Compound & Space group & System & Theory & Incompressibility [GPa] & experiment \\
\hline
rocksalt europium(II) sulfide & - & - & PBE0 & 51 & bulk modulus = 61 GPa (298 K) \\
Mg10Si3O14(OH)4 & Pnn2 & - & r2SCAN+D3 & 156 & Mg10Si3O14(OH)4 (superhydrous phase B, Pnnm): bulk modulus = 132.2 GPa (300 K, Birch-Murnaghan fit, pressure derivative fixed at 5.8, in situ X-ray diffraction) \\
lithium fluoride & - & - & r2SCAN0 & 82 & bulk modulus = 66.5 GPa (powder, equation-of-state fit, energy-dispersive X-ray diffraction) \\
erbium & P6$_{3}$/mmc, No. 194 & - & revTPSS & 46 & bulk modulus = 41.1 GPa (298 K, isothermal) \\
Zr2SnC MAX phase & P63/mmc & - & B3LYP & 123 & - \\
marcasite-type iron diselenide & - & - & GGA-PBE & 119 & bulk modulus = 121.6 GPa (marcasite type (ferroselite), single crystal, 298 K, second-order Birch-Murnaghan fit to 46 GPa, X-ray diffraction under pressure) \\
wurtzite cadmium sulphide & P6$_{3}$mc, No. 186 & - & AM05 & 58 & bulk modulus = 59 GPa (hexagonal, polycrystal, 293 K) \\
TmZn & Pm$\bar{3}$m, No. 221 & - & revPBE & 62 & bulk modulus = 70.7 GPa (300 K) \\
half-Heusler zirconium nickel tin & F$\bar{4}$3m, No. 216 & - & B3LYP & 122 & - \\
tungsten tetraboride & P6$_{3}$/mmc, No. 194 & geometry: r2SCAN & RPA & 290 & WB4 (hexagonal hP10, P63/mmc): bulk modulus = 262.5 GPa (single crystal, 295 K, single-crystal X-ray diffraction under pressure to 54 GPa) \\
cubic BaF2 & Fm-3m & - & r2SCAN+rVV10 & 64 & bulk modulus = 55.52 GPa (fluorite, single crystal, 295 K, adiabatic, from single-crystal constants, ultrasonic pulse) \\
matlockite-type BaClF & P4/nmm & - & LDA & 56 & bulk modulus = 45 GPa (powder, high-pressure X-ray diffraction) \\
osmium & P6$_{3}$/mmc, No. 194 & - & optB86b-vdW & 416 & bulk modulus = 372.65 GPa (298 K) \\
CsTi3Bi5 & P6/mmm & - & revPBE, Reuss's bound, as under hydrostatic pressure & 13 & - \\
zircon-type lutetium phosphate & I4$_{1}$/amd, No. 141 & - & vdW-DF2 & 139 & bulk modulus = 184 GPa (powder, high-pressure X-ray diffraction) \\
C16 Zr2Ni & I4/mcm & - & PBE+D3 & 128 & bulk modulus = 119 GPa (CuAl2 type (C16), extrapolated to 0 K) \\